| Compound | Space group | Case | Theory | Remark | Result | measured |
|---|---|---|---|---|---|---|
| Ta3Nb2CN4 | P3m1 | - | r2SCAN meta-GGA | - | E$_{f}$ -1.14 eV/atom | - |
| trigonal In1 N6 Sc3 Y2 | P3m1, no. 156 | - | TASK | - | m$_{e}$* 0.40 m_0 | - |
| cubic Br3 Sc1 | Pm$\bar{3}$m, no. 221 | - | DFT-LDA | - | atomic volume 34.3 Å3/atom | - |
| YGaF6 | Fm-3m | +2% biaxial strain in the (001) plane | r2SCAN meta-GGA | - | density 3.274 g cm⁻³; average nearest-neighbor distance 1.934 Å; min. Y–1NN distance 2.164 Å; longest Y–X distance (X = first-shell neighbor) 2.216 Å; lattice strain perpendicular to the (001) planes -0.374 % | - |
| kesterite-type Cu$_{2}$ZnSnS$_{4}$ | - | (001) in-plane biaxial strain of +3.6% | r2SCAN meta-GGA | - | calculated E$_{g}$ 0.32 eV | - |
| TiAl3 | Pmmm | on the lattice of NiAl3 | HSE06 hybrid DFT | - | electronic density of states near the Fermi level (within about 0.2 eV) 0.375 states/eV per atom; average electron speed at the Fermi level 4.371 10⁵ m/s | - |
| tetragonal Hf1 O4 Sn2 | P4$_{2}$/mbc, no. 135 | - | r2SCAN meta-GGA | - | cell parameter a 8.766 Å; cell parameter along the c axis 6.273 Å; density 6.613 g cm⁻³; average nearest-neighbor distance 2.103 Å | - |
| orthorhombic Ga1 Si3 Sr2 | Pmm2, no. 25 | - | DFT (PBEsol) | - | atomic volume 22.5 Å3/atom | - |
| tetragonal Co4 Ge1 Nb2 Si3 Ta2 | I$\bar{4}$2m, no. 121 | - | HSE06 hybrid DFT | - | calculated E$_{g}$ 1.75 eV | - |
| tetragonal Nb5 Ru1 | P4/mmm, no. 123 | - | r2SCAN meta-GGA | - | atomic volume 17.2 Å3/atom | - |
| monoclinic Al2 Cs2 N2 S1 | C2/m, no. 12 | - | PBEsol0 | - | calculated E$_{g}$ 3.09 eV | - |
| tetragonal Rh2 Ta1 Zn1 | I4/mmm, no. 139 | - | revTPSS | - | electronic density of states near the Fermi level (within about 0.2 eV) 0.316 states/eV per atom; average electron speed at the Fermi level 6.463 10⁵ m/s | - |
| iridarsenite (IrAs2) | P21/c | - | mBJ | - | calculated E$_{g}$ 0.94 eV | optical gap 1.0 eV (300 K, direct, approximate) |
| trigonal S1 Zr2 | P$\bar{3}$m1, no. 164 | - | PET-MAD-S 1.6 (machine-learned potential) | - | E$_{f}$ -1.29 eV/atom | - |
| trigonal Cd4 Mg2 S1 Te5 | P3m1, no. 156 | - | HSE06 hybrid DFT | - | m$_{e}$* 0.14 m_0 | - |
| orthorhombic Al1 Ga1 P1 Sb1 | Pmm2, no. 25 | - | r2SCAN meta-GGA | - | cell parameter a 4.102 Å; length of lattice vector b 4.103 Å; cell parameter along the c axis 5.823 Å; density 4.227 g cm⁻³; average nearest-neighbor distance 2.469 Å | - |
| trigonal ordered Cd$_{0.5}$Hg$_{0.5}$S | P3m1, no. 156 | (0001) in-plane biaxial strain of +2.4% | DFT (PBEsol) | - | E$_{strain}$ 8.160 meV per atom; mean in-plane normal stress in the tension-positive convention 2.244 GPa | - |
| cubic Hf1 In1 Pt1 Rh1 | F$\bar{4}$3m, no. 216 | - | HSE06 hybrid DFT | - | softest optical mode frequency at q = 0 (negative if unstable) 76.12 cm-1 | - |
| orthorhombic Ag3 Au2 Cu1 Sn2 | Amm2, no. 38 | - | r2SCAN meta-GGA | - | atomic volume 18.2 Å3/atom | - |
| tetragonal Ge1 Pd2 | I4/mmm, no. 139 | - | vdW-DF-cx | - | E$_{f}$ -0.35 eV/atom | - |
| triclinic Cu2 S3 Se1 Sn1 Zn1 | P1, no. 1 | -1% uniaxial deformation along [010] | DFT (PBEsol) | - | softest optical mode frequency at q = 0 (negative if unstable) 69.76 cm-1 | - |
| trigonal Br2 Zn1 | P$\bar{3}$m1, no. 164 | - | BEEF-vdW | - | atomic volume 28.0 Å3/atom | Br2 Zn1 (I41/acd): volume 29.42 Å³/atom (diffraction) |
| tetragonal Au3 In1 Sb2 | I4/mmm, no. 139 | - | rev-vdW-DF2 | - | electronic density of states near the Fermi level (within about 0.2 eV) 0.446 states/eV per atom | - |
| PdNb2Te6 | C2/m | - | optB86b-vdW | - | calculated E$_{g}$ 0.00 eV | - |
| rhombohedral Al1 As5 Ga1 In3 | R3m, no. 160 | - | DFT (PBEsol) | - | atomic volume 26.0 Å3/atom | - |
| orthorhombic Fe1 Pt5 | Cmmm, no. 65 | - | HSE06 hybrid DFT | - | softest optical mode frequency at q = 0 (negative if unstable) 98.00 cm-1 | - |
| trigonal Au1 Cu1 Pd1 Sn2 | P3m1, no. 156 | - | DFT (PBEsol) | - | ρ(300 K) 23.3 μΩ·cm | - |
| delafossite CuAlO2 | R-3m | - | HSE03 | - | atomic volume 10.0 Å3/atom | volume 10.04 Å³/atom (diffraction) |
| tetragonal Ag1 In1 Zn1 | P4/nmm, no. 129 | - | r2SCAN meta-GGA | - | ρλ product along [001] 15.65 10⁻¹⁶ Ω m² | - |
| rhombohedral Pb5 S1 Se3 Te1 | R3m, no. 160 | - | r2SCAN+SOC | doubtful: it includes the strain energy of another functional's geometry | E$_{f}$ -0.53 eV/atom | - |
| Au4Ni3 | I4/mmm | - | EAM (force field) | - | atomic volume 14.5 Å3/atom | - |
| tetragonal Ba1 Ni1 Sn3 | I4mm, no. 107 | (001) in-plane biaxial strain of -1% | r2SCAN+SOC | - | atomic volume 25.3 Å3/atom | - |